Simulation summary

At the DFT (PBEsol) level, TaW3CN3 in Pmm2 shows a mean density of states in a window of roughly ±0.2 eV centred on EF of 0.373 states/eV per atom, a VRH shear modulus G of 232.7 GPa, a VRH-averaged elastic modulus E of 583.9 GPa, a Poisson's ratio (Voigt–Reuss–Hill average) of 0.255, a longitudinal acoustic velocity (polycrystalline average) of 6.660 km s⁻¹ and a transverse sound velocity vt of the polycrystalline aggregate of 3.820 km s⁻¹.
According to MS1, pyrite-type silica has a computed direct band gap of 5.124 eV. In experiments on SiO2 (P42/mnm), the optical gap is 8.75 eV (single crystal, 290 K, optical absorption threshold).
According to DFT (PBEsol), FrK3Br4 in Cmmm has a CBM effective mass of 0.36 m0.
At the DD-PBE0 level, CsSnF2Br in Cm (-1.5% uniaxial strain along [010]) shows a computed band-gap energy of 5.05 eV.
At the DFT (LDA) level, K2CaPbBr6 in R3 shows a reciprocal of the direction-averaged inverse hole effective mass of 2.562 m0.
At the hybrid DFT (HSE06) level, Ag2InSnSb2 in Cm shows a computed band-gap energy of 0.00 eV.
According to DFT (LDA), CsNaMgSe2 in I-4m2 has a computed band-gap energy of 2.14 eV.
At the WC level, Ga6N5As in P31m (remark: doubtful: it includes the strain energy of another functional's geometry) shows a heat of formation of -0.52 eV per atom.
According to M05-2X, wurtzite-stannite Cu2CdSiS4 (-0.75% uniaxial strain parallel to [010]) has a computed direct band gap of 5.041 eV. In the lab, unstrained Cu2CdSiS4 (orthorhombic, Pmn21) shows a band gap of 2.45 eV.
According to DFT (PBEsol), Ag2ZnSiSeS3 in P1 has a bulk elastic modulus of 67 GPa.
According to hybrid DFT (HSE06), Ag2Al3 in P-3m1 has a mean atomic volume of 17.9 Å³/atom.
According to DFT (PBEsol), Mo5NbRh2 in P-4m2 has a bulk elastic modulus of 270 GPa.
At the optPBE-vdW level, Ba4AuZn in P4/mmm shows a mean density of states in a window of roughly ±0.2 eV centred on EF of 1.151 states/eV per atom.
According to DFT (PBEsol), Zn4As2IBr in I-4 has a heat of formation of -0.37 eV per atom.
According to DFT (PBEsol), WNi3Pd in Cm has a mean density of states in a window of roughly ±0.4 eV centred on EF of 0.941 states/eV per atom, a VRH shear modulus G of 98.43 GPa, a VRH-averaged elastic modulus E of 261.7 GPa, a maximum zone-centre vibrational frequency of the computational cell of 261.0 cm^-1, an energy relative to the composition-weighted average of WPd4 and WNi4 in their I4/m forms of 37.27 meV/atom and a Poisson's ratio (Voigt–Reuss–Hill average) of 0.329.
At the DFT (r2SCAN) level, TiNbMn2 in P4/mmm shows a minimum optical phonon frequency ω_min at the Γ point (imaginary modes negative) of 130.3 cm^-1.